Computed values

Within r2SCAN meta-GGA, ordered Si0.5Sn0.5 (space group Pmma, orthorhombic) ((001) plane strained biaxially by +1.2%) is found to have a volume per atom of 27.3 Å³ per atom. NbRhCu4 (space group F-43m) was studied in DFT (PBEsol), where its volume per atom equals 12.5 Å³ per atom. ordered Rb0.75Li0.25I2 (space group Cm, monoclinic) was studied in DFT (PBEsol), where its volume per atom equals 45.1 Å³ per atom. Within DFT (PBEsol), GePb3Sn4 (space group Pmm2, orthorhombic) is found to have a volume per atom of 35.6 Å³ per atom. CuRhTe4 (space group P2/m, monoclinic) was studied in r2SCAN+D3(BJ), where its volume per atom equals 24.7 Å³ per atom. Within HSE12+SOC, NiAl2 (space group Fm-3m) is found to have a volume per atom of 14.9 Å³ per atom. FeLa2MnO6 (space group R-3, rhombohedral) was studied in SevenNet-l3i5 (machine-learned potential), where its volume per atom equals 12.5 Å³ per atom. AuMnSb (space group P4/nmm, tetragonal) was studied in AM05 (remark: not the ground state), where its volume per atom equals 20.3 Å³ per atom. When AuMnSb (F-43m) is measured, the volume is 21.58 Å³/atom (diffraction). Within DFT (PBEsol), Rb2AuBr3Cl (space group Amm2) is found to have a volume per atom of 35.2 Å³ per atom. Al2As3In4P3 (space group P3m1, trigonal) was studied in PET-OMat-S (machine-learned potential), where its volume per atom equals 25.9 Å³ per atom. Within BEEF-vdW, IrNiSn4 (space group P4/mmm, tetragonal) is found to have a volume per atom of 21.9 Å³ per atom. Within DFT (PBEsol), YCuInGa4 (space group P4/mmm) is found to have a volume per atom of 18.5 Å³ per atom. SSeZr (space group P3m1, trigonal) was studied in PET-OMAD-S+D3(BJ) (machine-learned potential), where its volume per atom equals 21.5 Å³ per atom. Within r2SCAN meta-GGA, GePdNi2Si2 (space group P4mm) is found to have a volume per atom of 13.4 Å³ per atom. InS3Sc (space group P2_1/m, monoclinic) was studied in r2SCAN+D3(BJ), where its volume per atom equals 24.4 Å³ per atom. Within r2SCAN meta-GGA, Hf3O8Sn (space group P-43m, cubic) is found to have a volume per atom of 10.9 Å³ per atom. Within r2SCAN meta-GGA, AsIn4NPSb (space group I-4, tetragonal) is found to have a volume per atom of 25.2 Å³ per atom. AgTi4Zn (space group P4/mmm, tetragonal) was studied in r2SCAN+D3(BJ), where its volume per atom equals 16.2 Å³ per atom. Within optB88-vdW, CsH2I (space group Pmmn, orthorhombic) is found to have a volume per atom of 31.0 Å³ per atom. Ca2Mn4PbGe3 (space group Amm2) was studied in DFT (PBEsol), where its volume per atom equals 18.0 Å³ per atom. Within MACE-MPA-0 (machine-learned potential), CdO3Sr2 (space group Immm, orthorhombic) is found to have a volume per atom of 16.1 Å³ per atom. Within GFN1-xTB (tight binding), InGa4PAs4 (space group R3m) (+0.75% biaxial strain in the (0001) plane) is found to have a volume per atom of 24.2 Å³ per atom. Within HSE06 hybrid DFT, Cs2FrO4Ta (space group I-42m, tetragonal) is found to have a volume per atom of 26.8 Å³ per atom. Within PET-OMAD-S (machine-learned potential), Pb3SnTe4 (space group Pm-3m, cubic) is found to have a volume per atom of 32.9 Å³ per atom. Al3Ir2NiTi3 (space group P-62m, hexagonal) ((0001) plane strained biaxially by +4.5%) was studied in r2SCAN+rVV10, where its volume per atom equals 15.4 Å³ per atom. Within PET-OMAD-S (machine-learned potential), NNbTa (space group P4/nmm, tetragonal) is found to have a volume per atom of 12.9 Å³ per atom. Within DFT-LDA, Sb2SnTe4 (space group R-3m, rhombohedral) is found to have a volume per atom of 30.8 Å³ per atom. In experiments on it, the volume is 31.94 Å³/atom (diffraction). Within PET-OMat-S+D3(BJ) (machine-learned potential), Cd3Mg2Se5 (space group R3m) is found to have a volume per atom of 27.6 Å³ per atom. Within SevenNet-l3i5 (machine-learned potential), BNi2Rh4Ti2 (space group I4/mmm, tetragonal) is found to have a volume per atom of 13.1 Å³ per atom. Within PET-MAD-S 1.6+D3(BJ) (machine-learned potential), ordered Cd0.125Zn0.875O (space group P3m1, trigonal) is found to have a volume per atom of 12.2 Å³ per atom. Within rSCAN, AlO4Pt (space group Cmmm, orthorhombic) is found to have a volume per atom of 9.9 Å³ per atom. NiPtRu2 (space group Cmmm, orthorhombic) ((100) plane strained biaxially by +1.6%) was studied in DFT-LDA, where its volume per atom equals 13.1 Å³ per atom.